trigonal ThMgCu₂Se₄ (space group P3̄m1, #164); DFT (r2SCAN); formation energy per atom -1.03 eV/atom
tetragonal Cd₂SbI (space group I4̄2d, #122); DFT (r2SCAN); mean atomic volume 38.1 Å^3/atom
orthorhombic TiRbF₅ (space group Pmma, #51); DFT (r2SCAN); formation energy per atom -3.55 eV/atom
orthorhombic MnSe₂ (space group Pnnm, #58); r2SCAN+rVV10; site magnetic moment (max.) 4.27 μ_B; J_s 0.00 T; FM stabilisation energy against the most favourable competing order -40 meV per magnetic atom [measured: MnSe2 (P-3m1): saturation moment per atom 1.3 μB (monolayer, film, approximate, MBE-grown on GaSe-seeded GaAs); MnSe2 (pyrite, Pa-3): ordered moment 5 μB (for Mn)]
4Hb-TaS₂; r2SCAN+rVV10; mean atomic volume 19.2 Å^3/atom [measured: TaS2 (Fmm2): volume 35.06 Å³/atom (diffraction)]
rhombohedral Ta₂InNaS₄ (space group R3̄m, #166); r2SCAN+rVV10; solar absorption efficiency of a flat surface 62 %; plasmonic quality factor −ε_1/ε_2 at 633 nm 0.00; R at 633 nm 31 %; visible light transmission (VLT) at 10 nm film thickness 49 %; 633 nm reflectivity contrast between light polarizations 6 points; second-largest principal plasma energy ħω_p as a fraction of the largest 1
orthorhombic BNH₂ (space group Amm2, #38); HSE06+D3; formation energy per atom -0.56 eV/atom
trigonal Zr₂MnLi₂Br₁₂ (space group P3̄1m, #162); DFT (PBEsol); fraction of the positive thermal expansion canceled by negative-Grüneisen modes at 300 K (PBEsol) 0.0 %; adiabatic compression heating coefficient at 300 K calculated with PBEsol 25.8 K/GPa